First-principles data

Q: What does r2SCAN meta-GGA give for NaYSe2 in R-3m?
A: The computed smallest valence-to-conduction band gap at the same k-point is 3.242 eV.

Q: What does DFT (PBEsol) give for Cu2CoSnSe4 in Fmm2 (at 4.5 GPa)?
A: The distance from Sn to its farthest first-shell neighbor is 2.593 Å and the volume change is -5.583 %.

Q: What does DFT (PBE) give for rhombohedral Cd4S3Se in #160 ((0001)-plane biaxial strain: +2%)?
A: The hole effective mass (harmonic mean over directions) is 0.312 m0, the strain energy is 5.280 meV/atom and the direction-averaged in-plane stress σip (positive for tension) is 1.722 GPa.

Q: What does SevenNet-0 (machine-learned potential) give for orthorhombic SiGe in #44?
A: The G_VRH is 32.79 GPa, the aggregate Young's modulus Y (VRH) is 85.03 GPa, the Voigt-Reuss-Hill Poisson ratio ν_VRH is 0.297, the Vickers hardness HV from an empirical formula is 4.951 GPa, the polycrystalline longitudinal sound velocity is 5.443 km/s and the speed of sound (shear waves, polycrystal) is 2.926 km/s.

Q: What does MACE-MPA-0 (machine-learned potential) give for tetragonal Cd2MgTe3 in #119?
A: The formation energy from the elements is -0.62 eV atom⁻¹.

Measurements on FeF2 (P42/mnm) find a volume of 12.16 Å³/atom (diffraction).
Q: What does DFT (PBEsol) give for tetragonal FeF2 in #136?
A: The V/N is 11.8 Å^3/atom.

Task: estimate the PBE+D4 result for monoclinic Al2GaInN4 in #8 (uniaxial [001] strain of +4.5%).
Answer: V/N 12.2 Å^3/atom

Q: What does DFT (PBEsol) give for HfZr7N8 in C2/m (-0.75% biaxial strain in the (001) plane)?
A: The DOS near EF (about ±0.4 eV) is 0.313 states/eV per atom, the strain energy is 1.874 meV/atom and the direction-averaged in-plane stress σip (positive for tension) is -3.483 GPa.

Q: What does GW (G0W0 from PBE) give for trigonal AlScYN3 in #156?
A: The computed band gap Eg is 1.00 eV.

Q: What does PET-OMat-S (machine-learned potential) give for orthorhombic Si3Ge5 in #25 ((100)-plane biaxial strain: +1.5%) (remark: without LO-TO splitting)?
A: The highest-frequency Γ mode without LO–TO splitting is 429 cm⁻¹.

Task: estimate the r2SCAN meta-GGA result for cubic MnCs2F6 in #225.
Answer: CBM effective mass 4.03 m0

Q: What does PW91 give for Pt3Zn3Ge2 in R3m (on the lattice of Pt3Zn3Sn2)?
A: The DOS near EF (about ±0.2 eV) is 0.452 states/eV per atom.

Q: What does PET-MAD-S 1.6 (machine-learned potential) give for rock-salt InAs in #225 (uniaxial [110] strain of +0.8%)?
A: The strain energy is 0.285 meV/atom and the axial stress under uniaxial loading (tensile positive) is 0.490 GPa.

Q: What does DFT (PBE) give for monoclinic SnZrPb2O6 in #8?
A: The min. optical phonon freq. at Γ (imag. as negative) is 33.74 cm⁻¹, the mean electronic dielectric constant ε∞ is 5.800 and the n∞ (orientational average) is 2.408.

In the lab, CeSb (Fm-3m) shows a saturation moment per atom of 1 μB (field-aligned paramagnetic phase above the 1/3 plateau, single crystal, SQUID magnetometry).
Task: estimate the TPSS result for CeSb in Fm-3m (remark: doubtful: the cell isn't fully relaxed).
Answer: magnetic moment 0.42 μ_B/atom

Measurements on SnTe (Fm-3m) find a volume of 31.55 Å³/atom (diffraction).
Q: What does SevenNet-0 (machine-learned potential) give for cubic SnTe?
A: The V/N is 32.9 Å^3/atom.

Q: What does GLLB-SC give for GeSiN2O in P21?
A: The computed smallest valence-to-conduction band gap at the same k-point is 5.906 eV.

Task: estimate the MACE-MPA-0 (machine-learned potential) result for monoclinic Zn2CdSnO4 in #6 (remark: without LO-TO splitting).
Answer: highest-frequency Γ mode without LO–TO splitting 514 cm⁻¹

Q: What does HSE06@PBE give for Na2TeO3 in Pma2 (+1.5% uniaxial strain along [100], other dimensions held)?
A: The computed band gap Eg is 3.67 eV.

In the lab, GaP0.5As0.5 (alloy, F-43m) shows a smallest direct gap of 2.04 eV (polycrystal, 1e+17 carriers per cm³, 300 K, electroreflectance).
Q: What does GW (G0W0 from PBE) give for CuAu-ordered Ga2PAs in P-4m2 (+2% biaxial strain in the (100) plane)?
A: The computed smallest valence-to-conduction band gap at the same k-point is 1.119 eV.

Q: What does WC give for rhombohedral ZnGeCl6 in #148?
A: The hole effective mass (harmonic mean over directions) is 0.918 m0.

Task: estimate the DFT (PBE) result for MgZnAl4O8 in F-43m (remark: doubtful).
Answer: hole effective mass (harmonic mean over directions) 1.081 m0

Q: What does MACE-MPA-0+D3(BJ) (machine-learned potential) give for trigonal Bi4Mg4SrBa in #164?
A: The V/N is 32.1 Å^3/atom.

Q: What does revPBE give for trigonal GaInCu2O4 in #164 ((10-10)-plane biaxial strain: +2%)?
A: The computed smallest valence-to-conduction band gap at the same k-point is 0.715 eV.

When BaTiO3 (P4mm) is measured, the electron mass is 6.5 m_e (n-type).
Task: estimate the DFT (PBEsol) result for cubic BaTiO3 in Pm-3m (-3.6% uniaxial strain along [110]).
Answer: CBM effective mass 0.55 m0

In experiments on HfN (Fm-3m), the volume is 11.53 Å³/atom (diffraction).
Task: estimate the SevenNet-0 (machine-learned potential) result for HfN in P63/mmc.
Answer: V/N 11.7 Å^3/atom

Task: estimate the DFT-LDA result for Pb2CuCdO4 in P4/mmm (at 3 GPa).
Answer: V/N 15.1 Å^3/atom

Q: What does PBEsol+SOC give for a freestanding sheet of SnHfS4?
A: The valence band maximum below the vacuum level is 6.47 eV.

Q: What does r2SCAN meta-GGA give for a freestanding sheet of VMoS3Te (in-plane strain: +2.4%, biaxial)?
A: The DOS near EF (about ±0.2 eV) is 0.333 states/eV per atom, the spin polarisation in the vicinity of the Fermi level is -19.71 % and the maximum local spin moment is 0.613 μ_B.

Task: estimate the PBEsol+D3(BJ) result for monoclinic AlGa2In3Sb6 in #8 (remark: doubtful: it includes the strain energy of another functional's geometry).
Answer: formation energy from the elements 0.01 eV atom⁻¹

Q: What does MACE-MPA-0 (machine-learned potential) give for trigonal Al4Ga2PAs5 in #156?
A: The second-order elastic constant C44 is 28.41 GPa, the Voigt-Reuss-Hill Poisson ratio ν_VRH is 0.311, the Vickers hardness HV from an empirical formula is 5.191 GPa, the polycrystalline longitudinal sound velocity is 5.659 km/s, the speed of sound (shear waves, polycrystal) is 2.964 km/s and the ΘD (elastic) is 346.6 K.

Q: What does MACE-MPA-0 (machine-learned potential) give for orthorhombic Sn2Zn3Ni3 in #25 (uniaxial [001] strain of -2%)?
A: The strain energy is 1.113 meV/atom and the axial stress under uniaxial loading (tensile positive) is -1.245 GPa.